First-principles data

[LDA] Ge₄SSeTe₂ in C2/m, No. 12, at p = 2 GPa: lattice constant a = 13.03 Å, lattice constant b = 3.962 Å, lattice constant c = 6.861 Å, density = 6.255 g/cm³, mean distance to the nearest neighbour = 2.735 Å, shortest distance from Se to its first shell of neighbours = 2.745 Å
[LDA] ScTaO4 in P-4m2: hole mass (harmonic mean over directions) = 1.157 m_e
[PBEsol] wurtzite AlP, +2% (0001) biaxial strain, out-of-plane dimension fixed: static dielectric constant = 10.9 [expt.: unstrained AlP (zincblende, F-43m): static permittivity = 9.8 (298 K)]
[PBE] GaAlSb₂ in F4̄3m, No. 216: energy relative to the P-4m2 order = -0.564 meV/atom
[PBEsol] beta-quartz SiO₂, at p = 6 GPa: calculated band gap = 5.70 eV [expt.: SiO2 (phase not stated) at ambient pressure: band gap = 8.8 eV (approximate value)]
[WC] Ti₂WN₃ in P3̄m1, No. 164: density of states within about 0.2 eV of the Fermi level = 0.468 states/eV per atom
[PBE] Ba₂ZrTiO₆ in P4/mmm, No. 123, -1.2% [110] uniaxial strain: mean transverse strain = 0.288 %
[RPBE] Ni₂AlAs in Pmn2₁, No. 31: density of states within about 0.2 eV of the Fermi level = 0.315 states/eV per atom
[PET-OMat-S (machine-learned potential)] VTiGe₂ in Immm, No. 71: bulk modulus = 128 GPa
[SevenNet-0 (machine-learned potential)] rocksalt TiN in Fm3̄m, No. 225, at p = 10 GPa: volume = 9.3 Å³/atom [expt.: TiN (Fm-3m) at ambient pressure: volume = 9.49 Å³/atom (diffraction)]
[AM05] NbSiC₂ in P3m1, No. 156: formation energy = 0.05 eV/atom
[PET-MAD-S 1.6 (machine-learned potential)] BaB₂ZrO₆ in R3̄, No. 148, +2% biaxial strain parallel to (0001): energy relative to the unstrained cell = 6.781 meV/atom, mean in-plane stress, positive in tension = 4.286 GPa
[r2SCAN] ZrCuSi₂ in P4/nmm, No. 129, -3% (001) biaxial strain, out-of-plane dimension fixed: calculated band gap = 0.00 eV
[PET-MAD-S 1.6 (machine-learned potential)] Mg₃Hg₃Se₂Te₄ in P3m1, No. 156: shear modulus (Hill average) = 13.60 GPa, Young's modulus (Hill average) = 36.76 GPa, elastic constant C11 = 63.04 GPa, elastic constant C12 = 32.06 GPa, elastic constant C13 = 27.40 GPa, elastic constant C33 = 70.55 GPa
[LDA] NiAgCu2 in P21/m, -2% biaxial strain in the (010) plane: density of states within about 0.2 eV of the Fermi level = 0.465 states/eV per atom
[PBEsol] CrSi2 in P6422, +2.4% uniaxial strain along [0001]: electron effective mass = 0.78 m_e [expt.: unstrained CrSi2 (C40, P6222): electron mass = 20.2 m_e (density-of-states)]
[SevenNet-l3i5 (machine-learned potential)] diamond-cubic Ge in Fd-3m: bulk modulus = 60 GPa [expt.: bulk modulus = 77 GPa (298 K)]
[LDA] InGaS₃ in Cm, No. 8, +0.75% biaxial strain parallel to (010): electron effective mass = 0.16 m_e
[PBEsol] CaPbTi₂O₆ in P4/mmm, No. 123: formation energy = -2.81 eV/atom
[PBE+D3(BJ)] TaW₂SnSe₃S₅ in P3m1, No. 156, +2.4% (0001) biaxial strain, out-of-plane dimension fixed: shortest distance from W to its first shell of neighbours = 2.454 Å, longest distance from W to its first shell of neighbours = 2.568 Å
[PBE] In₂GaAlO₆ in P6̄m2, No. 187: calculated band gap = 1.58 eV
[PET-MAD-S 1.6 (machine-learned potential)] PtCuAsS₂ in Cmc2₁, No. 36, -1.2% [010] uniaxial strain: volume = 17.5 Å³/atom [expt.: unstrained PtCuAsS2 (Cmc21): volume = 17.45 Å³/atom (diffraction)]
[PBEsol] zinc-blende ScN in F-43m: bulk modulus = 149 GPa [expt.: ScN (Fm-3m): bulk modulus = 221 GPa (powder, synchrotron XRD in a diamond anvil cell to 53.9 GPa)]
[PBEsol] WMoN2 in Pmm2, +4.5% shear strain between [001] and [100]: mean distance to the nearest neighbour = 2.152 Å, shortest distance from W to its first shell of neighbours = 2.143 Å, longest distance from W to its first shell of neighbours = 2.199 Å